DFT results

PW91 run on m-ZrO2, at 7.5 GPa finished: atomic volume = 11.5 Å³/atom [measured: ZrO2 (P21/c) at ambient pressure: volume = 11.70 Å³/atom (diffraction)]